Computed values

At the AM05 level, plutonium monoantimonide (Fm3̄m) shows a mean density of states in a window of roughly ±0.4 eV centred on EF of 3.677 states/eV per atom, a spin polarization around the Fermi energy of 94.66 % and a highest spin moment of any atom of 4.991 μB. When it is measured, the ordered moment is 0.75 μB (NaCl type, for Pu, ferromagnetic phase).
According to PBEsol, Ti2IrCo2NiAl2 (P-4m2) has a spin polarization around the Fermi energy of 8.47 % and a highest spin moment of any atom of 0.801 μB.
At the r2SCAN level, a neutral interstitial B atom in Pt₅Sn (C2/m) (36-atom cell, Pt-rich) shows a ΔEf of -0.2 eV.
According to r2SCAN, the (100) surface plane of TaRuCu₂ (I4/mmm) (5.4 Å film) has a mean density of states in a window of roughly ±0.2 eV centred on EF of 0.854 states/eV per atom.
At the optPBE-vdW level, P incorporated on the S sublattice in uranium oxysulfide (P4/nmm) (1 in 8) (remark: doubtful) shows a mean density of states in a window of roughly ±0.4 eV centred on EF of 1.693 states/eV per atom and a spin polarization around the Fermi energy of 89.73 %.
At the r2SCAN level, a neutral interstitial H atom in MnPt₃Sb₈ (R3̄) (24-atom cell, from the pure elements) (remark: not the ground state) shows a ΔEf of 0.5 eV.
According to PBEsol, the (110) surface of TiMnRuSn (F-43m) (8.7 Å film) has a mean density of states in a window of roughly ±0.2 eV centred on EF of 0.602 states/eV per atom, a spin polarization around the Fermi energy of -42.47 % and a highest spin moment of any atom of 3.358 μB.
According to HSE12, LaCu₆In₆ (C2/m) has a mean density of states in a window of roughly ±0.4 eV centred on EF of 0.206 states/eV per atom.
According to EAM (force field), the (100) surface plane of NiAu₅ (C2/m) (17.5 Å film) has a surface energy of 1.1 J/m².
At the PBEsol+U level, the (100) surface plane of Cs₃VO₂S₂ (Imm2) (16.3 Å film) (remark: doubtful: it includes the strain energy of another functional's geometry) shows a surface energy of 0.1 J/m².
According to rev-vdW-DF2, Cd incorporated on the Mg sublattice in MgScIrPt (P4mm) (1 in 8) has a mean density of states in a window of roughly ±0.4 eV centred on EF of 0.275 states/eV per atom.
At the HSE06 level, Ta3WMo (C2/m) (remark: doubtful: it includes the strain energy of another functional's geometry) shows a ΔHf of -0.2 eV atom⁻¹.
At the HSE06 level, the (100) surface plane of RbZnInAs₂ (C2/m) (6.7 Å film) shows a calculated smallest valence-to-conduction band gap at the same k-point of 0.929 eV.
At the rev-vdW-DF2 level, Ba incorporated on the Sr sublattice (8-fold site) in strontium hafnate (Cmcm) (1 in 8) (remark: doubtful: it includes the strain energy of another functional's geometry) shows a ΔE_sub of 0.2 eV.
At the HSE06 level, Cs₃MnI₅ (I4/mcm) shows a calculated maximum bandgap in the neighbourhood of the Fermi energy of 4.312 eV, a calculated gap between the highest occupied and lowest unoccupied levels of 4.312 eV and a highest spin moment of any atom of 4.597 μB.
At the PBEsol level, neutral Se on the Sb site (6-fold site) in a sheet of BiSb₂GaSe₆ (20-atom cell) shows a distance between the outermost atomic planes of 7.463 Å, a mean radial shift ⟨Δr⟩ of the defect's first neighbours (negative if inward) of 0.073 Å and a maximum atomic displacement in the host lattice of 0.392 Å.
According to PBEsol, Ga incorporated on the B sublattice in YRh₄B₄ (P4₂/nmc) (1 in 16) has a mean density of states in a window of roughly ±0.4 eV centred on EF of 0.405 states/eV per atom.
At the PBEsol level, the (010) surface plane of Y₂CuTe (Cmcm) (11.2 Å film) shows an E_vac − EF of 3.8 eV.
At the vdW-DF-cx level, C incorporated on the N sublattice (next to 3 Ta and 3 V) in TaNbV₂N₄ (P6̄m2) (1 in 16) (remark: doubtful: it includes the strain energy of another functional's geometry) shows a ΔE_sub of 1.9 eV.
According to MACE-MPA-0 (machine-learned potential), the neutral Ag self-interstitial in AgSn₂InTe₄ (P2/m) (32-atom cell, from the pure elements) has a ΔEf of 0.6 eV.
At the PBEsol level, Cu₂ZnGeS₂Se₂ (Pmn2₁) shows a calculated maximum bandgap in the neighbourhood of the Fermi energy of 0.258 eV and a calculated gap between the highest occupied and lowest unoccupied levels of 0.258 eV. In the lab, Cu2ZnGeS2Se2 (alloy, I-4) shows a band gap of 1.69 eV (film, external quantum efficiency edge).
According to MACE-MPA-0+D3(BJ) (machine-learned potential), a neutral C vacancy defect (site 6 of 8) in Ti₃Si₅C₈ (Pm) (32-atom cell, from the pure elements) has a ΔEf of 0.8 eV.
At the PBEsol level, Mn₂Fe₅Al (I4/mmm) shows a V/N of 11 A^3/atom.
According to PBEsol, the (110) surface of Rh5Pt (P4/mmm) (5.7 Å film) has a mean density of states in a window of roughly ±0.2 eV centred on EF of 1.598 states/eV per atom.
According to HSE06, the (001) surface plane of Pd₆NiAl₂ (Fmmm) (12.0 Å film) has a mean density of states in a window of roughly ±0.2 eV centred on EF of 0.325 states/eV per atom.
At the PBEsol level, Ag₇AuAl₆ (Amm2) shows a V/N of 16 A^3/atom.
At the LDA level, a neutral Mo vacancy (site 6 of 7) in WMo7N4 (Pmm2) (24-atom cell) shows a mean density of states in a window of roughly ±0.4 eV centred on EF of 0.558 states/eV per atom.
According to r²SCAN+rVV10, NiIn₂GeO₆ (R3) has a highest spin moment of any atom of 1.683 μB.
At the optPBE-vdW level, Sc₂N (P6₃mc) shows a calculated band gap of 0.0 eV.
According to PBEsol, Mg₄AlTaO₈ (F4̄3m) has a calculated maximum bandgap in the neighbourhood of the Fermi energy of 4.394 eV and a calculated gap between the highest occupied and lowest unoccupied levels of 4.394 eV.
According to PBEsol+D3(BJ)+U, Cd incorporated on the Sn sublattice in ilmenite-type zinc metastannate (25% Cd) has a total spin magnetic moment of the cell of 1.997 μB and a highest spin moment of any atom of 0.271 μB.
At the LAK level, the (10-10) surface of KRhSe2 (P-3m1) (9.9 Å film) shows an electron affinity (EA) of 3.6 eV.